CsTm2Cu3Se5 (Cmcm): theory against experiment

Volume
- calculated, r2SCAN+rVV10: 22.85 Å³/atom
- calculated, r2SCAN: 23.23 Å³/atom
- lab: 23.43 Å³/atom (diffraction)